Computed values

Formula	Space group	System	Functional	Remark	Result	observed
trigonal Ge5 Sn1	P3m1, no. 156	-	DFT (PBEsol)	-	formation enthalpy 0.04 eV atom⁻¹	-
tetragonal barium copper tungsten selenide Ba2CuWSe6	I4/m, no. 87	-	LAK	-	mean density of states in a window of roughly ±0.2 eV centred on EF 0.535 states/eV per atom	-
WMo3Se8	P-6m2	-	MS2	doubtful: it includes the strain energy of another functional's geometry	formation enthalpy -0.63 eV atom⁻¹	-
monoclinic Ge1 Sb4 Si2	P21/m, no. 11	-	DFT (PBEsol)	-	volumetric mass density 4.646 g/cm^3; ⟨dNN⟩ 2.640 angstrom; lattice parameter along the a axis 10.85 angstrom; length of lattice vector b 4.033 angstrom; cell length c 10.89 angstrom; β (conventional cell) 112.6 deg	-
orthorhombic Eu2Zn5In intermetallic	Cmcm, no. 63	-	PBE+U	-	computed band gap on the k-point mesh, which may exceed the true gap (0 if below 0.1 eV) 0.00 eV	-
orthorhombic BiPd intermetallic	Cmc21, no. 36	-	r2SCAN meta-GGA	-	average volume per atom 21.5 Å^3/atom	volume = 20.90 Å³/atom (diffraction)
tetragonal magnesium ferrite	I41/amd, no. 141	-2.4% uniaxial strain along [100]	PBEsol+U	-	net spin moment 0.00 μ_B/atom	unstrained MgFe2O4 (spinel, Fd-3m): saturation moment per atom = 0.157 μB (0 K)
wurtzite boron monophosphide	-	at 5 GPa	r2SCAN meta-GGA	-	average volume per atom 11.4 Å^3/atom	BP (F-43m) at ambient pressure: volume = 11.68 Å³/atom (diffraction)
trigonal zirconium tantalum aluminum carbide Zr3TaAl2C2	P3m1, no. 156	+1.5% uniaxial strain along [0001]	LAK	-	mean density of states in a window of roughly ±0.2 eV centred on EF 0.329 states/eV per atom	-
In2PAs	P-4m2	-	GFN1-xTB (tight binding)	-	average volume per atom 27.3 Å^3/atom	-
monoclinic ordered GeS0.25Se0.75	Pm, no. 6	-1% biaxial strain in the (001) plane	rev-vdW-DF2	-	computed bandgap energy 0.56 eV	GeS0.25Se0.75 (alloy, Pnma): band gap = 1.27 eV (nanostructure, diffuse reflectance)
Ru2VN3	P-6	-	DFT (PBEsol)	-	mean density of states in a window of roughly ±0.2 eV centred on EF 0.889 states/eV per atom	-
orthorhombic Al4 As4 Ga2 N1 P1	C222, no. 21	-	SevenNet-0 (machine-learned potential)	-	Voigt–Reuss–Hill shear modulus 27.08 GPa; Hill Young's modulus EH 72.46 GPa	-
trigonal Al1 As1 P2 Sb2	P3m1, no. 156	-	DFT (PBE)	-	average volume per atom 30.5 Å^3/atom	-
rhombohedral lithium nickel germanide LiNi6Ge4	R-3m, no. 166	-	DFT (PBE)	-	average volume per atom 12.6 Å^3/atom	-
Na2GaAlO4	C2/m	-	rSCAN	-	computed bandgap energy 4.71 eV	-
cubic strontium hydride fluoride	F-43m, no. 216	-	DFT (PBEsol)	-	ε(0) 8.2	-
monoclinic ordered Hf0.25Zr0.25Ti0.5Si2	Cm, no. 8	-	LAK	-	mean density of states in a window of roughly ±0.4 eV centred on EF 0.241 states/eV per atom	-
Mn2Ni2N	Cmmm	-	WC	-	mean density of states in a window of roughly ±0.2 eV centred on EF 0.718 states/eV per atom; spin polarization around the Fermi energy -23.12 %; maximum spin magnetic moment on a single atom 2.468 μ_B	-
cubic ordered ZnSe0.75S0.25	Pm-3m, no. 221	-	DFT (PBE)	-	mean density of states in a window of roughly ±0.2 eV centred on EF 0.258 states/eV per atom; Voigt–Reuss–Hill shear modulus 34.58 GPa; Hill Young's modulus EH 89.85 GPa; elastic stiffness coefficient c11 116.4 GPa; elastic stiffness coefficient c12 53.55 GPa; elastic stiffness coefficient c44 36.85 GPa	-
gallium monotelluride	-	2D sheet, +3% uniaxial strain in its plane, at right angles to a shortest lattice vector, other dimensions held	HSE06 hybrid DFT	-	computed bandgap energy 2.07 eV	-
cubic cadmium gallium nitride Cd3GaN	Pm-3m, no. 221	-	RPBE	-	average volume per atom 20.9 Å^3/atom	-
tetragonal Ge1 Si1 W1	I4mm, no. 107	-	DFT (PBE)	-	mean density of states in a window of roughly ±0.2 eV centred on EF 0.164 states/eV per atom; Fermi-surface average of vF 4.820 10⁵ m/s	-
tetragonal niobium molybdenum chromium nitride NbMoCr2N2	P4mm, no. 99	-	DFT (PBE)	doubtful: the average over energy may be far from the value at the Fermi level itself, and can even change the other way	mean density of states in a window of roughly ±0.2 eV centred on EF 0.428 states/eV per atom	-
rock-salt stannous selenide	-	-	r2SCAN meta-GGA	-	B0 53 GPa	SnSe (Pnma): bulk modulus = 31 GPa (isothermal)
AgCu5Sn2	Amm2	-	RPBE	doubtful: it includes the strain energy of another functional's geometry	formation enthalpy 0.05 eV atom⁻¹	-
monoclinic ordered SnS0.25Se0.75	Cm, no. 8	-	rVV10	doubtful: the k-mesh, or the interpolation on it, may be too coarse	volumetric mass density 5.545 g/cm^3; ⟨dNN⟩ 2.916 angstrom; lattice parameter along the a axis 8.539 angstrom; length of lattice vector b 8.507 angstrom; cell length c 12.98 angstrom; β (conventional cell) 109.2 deg	-
rhombohedral ordered Si0.5Ge0.3Sn0.2	R3m, no. 160	-	r2SCAN meta-GGA	doubtful: it includes the strain energy of another functional's geometry	formation enthalpy 0.11 eV atom⁻¹	-
orthorhombic Cr1 N1 Si1 W1	Pmm2, no. 25	-	revPBE	-	mean density of states in a window of roughly ±0.2 eV centred on EF 0.511 states/eV per atom; Fermi-surface average of vF 2.715 10⁵ m/s; spin polarization around the Fermi energy 13.05 %; maximum spin magnetic moment on a single atom 1.212 μ_B	-
hexagonal CoAg intermetallic	P-6m2, no. 187	-3% uniaxial strain along [11-20]	r2SCAN meta-GGA	-	net spin moment 0.91 μ_B/atom	-
eta-Hf3N2	R-3m	-2% uniaxial strain along [0001]	DFT (PBE)	-	lattice parameter along the a axis 3.235 angstrom; cell length c 22.87 angstrom; volumetric mass density 13.54 g/cm^3; ⟨dNN⟩ 2.265 angstrom; distance from nitrogen to the closest atom in its first coordination shell 2.257 angstrom; maximum distance from N to its first-shell neighbors 2.278 angstrom	unstrained Hf3N2 (ε, R-3m): a = 3.206, c = 23.26 Å (X-ray powder diffraction)
TaMoSe4	P2/m	at 0.5 GPa	rev-vdW-DF2	-	maximum distance from Se to its first-shell neighbors 2.591 angstrom; ΔV/V0 -1.220 %	-